Computed values

Formula	Space group	Case	Theory	Remark	Result	observed
cubic NaH	Fm-3m, no. 225	+2.4% uniaxial strain along [001]	PBE+D3(BJ)	-	cell volume per atom 13 Å³/atom	unstrained NaH (Fm-3m): volume = 14.53 Å³/atom (diffraction)
orthorhombic AlGaInN3	Imm2, no. 44	-	PBE	-	hole conductivity effective mass (directional harmonic mean) 0.372 m_0	-
tetragonal Al2CuNi	P4/mmm, no. 123	+2% uniaxial strain along [001]	r2SCAN	without LO-TO splitting	ω_max(Γ) 347 cm^-1	-
monoclinic WSeS	Cm, no. 8	+1% biaxial strain in the (001) plane	PBE+D3(BJ)	-	lattice parameter a 5.629 Å; unit-cell parameter b 9.743 Å; cell length c 6.482 Å; crystal density 8.597 g/cm^3; average nearest-neighbour interatomic distance 2.454 Å; distance from sulfur to the closest atom in its first coordination shell 2.407 Å	-